Computed values

Crystal	Space group	System	experiment	Theory	Volume per atom [Å³/atom]
K2NiF4-type Ca2SiO4	I4/mmm	at 8 GPa	Ca2SiO4 (P21/c) at ambient pressure: volume 12.32 Å³/atom (diffraction)	rigid-ion Morse (force field)	10.6